In the lab, unstrained CoGa (Pm-3m) shows a volume of 11.92 Å³/atom (diffraction). According to PBE, B2 CoGa (biaxial ε_∥ = +1%, (110) plane) has an atomic volume of 12.1 Å³ per atom.
At the PBEsol level, Hf1 Pb3 S9 Zr2 (P3m1, no. 156) shows an atomic volume of 25.2 Å³ per atom.
At the MACE-MPA-0 (machine-learned potential) level, 4H-germanium carbide (initial space group P63mc) shows an atomic volume of 12.4 Å³ per atom.
According to MACE-MPA-0 (machine-learned potential), ScFePd (Imma) has an atomic volume of 16.2 Å³ per atom.